Computed values

## CoKBr₃ (R3̄c, no. 167)
r2SCAN+rVV10 fit to orders results
magnon bandwidth from energy mapping: 77 meV
θCW (fit to energies of magnetic configurations): -548 K
magnon velocity vm by energy-mapping analysis: 34.8 km/s

## CdYSbTe (P3m1, no. 156)
PBE results
magnetic moment: 0.00 Bohr magnetons per atom

## La2SnSe3 (P-4m2)
HSEsol results
magnetic moment: 0.00 Bohr magnetons per atom

## TiCrF₆ (P1̄, no. 2)
r2SCAN+U results
G-modulus: 36.4 GPa
Young modulus: 79.1 GPa

## CaSnO₃ (calcium stannate) (R3̄, no. 148)
HSE06 results
formation energy: -2.30 eV atom⁻¹

## Al₃Os₄Ta₅Li₄ (P4̄3m, no. 215)
PBE results
volumetric mass density: 12.20 g/cc
decomposition energy (negative if stable): 11 meV/atom
E_coh per atom: 6.03 eV atom⁻¹
density of states at the Fermi energy: 0.69 per eV per atom

## Pb₂Pt (I4/mcm, no. 140)
r²SCAN results
atomic volume: 23.8 Å^3/atom

## Ba₅Si₃ (I4/mcm, no. 140)
PBE results
volumetric mass density: 4.28 g/cc
decomposition energy (negative if stable): 13 meV/atom
E_coh per atom: 3.24 eV atom⁻¹
density of states at the Fermi energy: 0.47 per eV per atom

## WO₃ (tungsten trioxide) (P4/nmm, no. 129)
HSE06 results
calculated bandgap energy: 1.74 eV
measured: WO3 (γ, monoclinic I): band gap 2.6 eV (298 K)

## RhO(OH) (Pmn21), no spin
optB86b-vdW results
volumetric mass density: 6.83 g/cc

## Na₂W₄O₁₃ (sodium tetratungstate) (Fmm2, no. 42)
r2SCAN+U results
formation energy: -2.19 eV atom⁻¹
measured: Na2W4O13 (P-1): formation enthalpy -4146 kJ/mol

## SnTi₂B (R3m, no. 160)
r²SCAN results
volumetric mass density: 6.14 g/cc
E_coh per atom: 5.23 eV atom⁻¹
density of states at the Fermi energy: 0.456 per eV per atom

## NiRhF7 (C2/m)
r2SCAN+U results
formation energy: -1.78 eV atom⁻¹

## In₅AgPo₈ (C2, no. 5), non-spin-polarized
r2SCAN+rVV10 results
atomic volume: 37.5 Å^3/atom

## Ta₃Cr₂AlO₁₂ (I4₁md, no. 109)
r2SCAN+U results
volumetric mass density: 7.49 g/cc
decomposition energy (negative if stable): 14 meV/atom

## Lu3GaO6 (P21/c)
r²SCAN results
volumetric mass density: 9.66 g/cc
decomposition energy (negative if stable): 94 meV/atom
E_coh per atom: 6.63 eV atom⁻¹

## 1T-iron(II) iodide
r2SCAN+rVV10 results
formation energy: -0.31 eV atom⁻¹
measured: formation enthalpy -0.3904 eV/atom (298 K)

## LiCH₃ (I4̄3m, no. 217)
r²SCAN results
G-modulus: 11.4 GPa
Young modulus: 28 GPa

## Al₄CaNa (F4̄3m, no. 216)
r²SCAN results
formation energy: -0.16 eV atom⁻¹

## NaOH (sodium hydroxide) (Amm2, no. 38)
r2SCAN+D3 results
magnetic moment: 0.00 Bohr magnetons per atom

## Fe₂LiSbO₆ (Pnn2, no. 34)
r2SCAN+U results
volumetric mass density: 5.26 g/cc
decomposition energy (negative if stable): 34 meV/atom

## LaBO3 (Pm-3m)
r²SCAN results
atomic volume: 9.4 Å^3/atom
measured: LaBO3 (Pnma): volume 12.52 Å³/atom (diffraction)

## Th₃O₂Te₃Cl₂ (P2₁/m, no. 11)
HSE06 results
calculated bandgap energy: 1.21 eV

## Os₂PbO₆ (Pnma, no. 62)
r²SCAN results
maximum atomic magnetic moment μ_max: 0.94 μ_B
Js: 0.00 T
E(lowest non-FM order) − E(FM): -192 meV per magnetic atom